Simulation summary

magnesium cobalt bismuth oxide MgCo$_2$BiO$_6$ in #146, under 16 GPa by PBEsol+DMFT → theoretical bandgap energy 0.00 eV
CaSnO3 in P4/mbm by LDA → V/N 12.1 Å^3/atom [measured: CaSnO3 (Pm-3m): volume = 10.97 Å³/atom (diffraction)]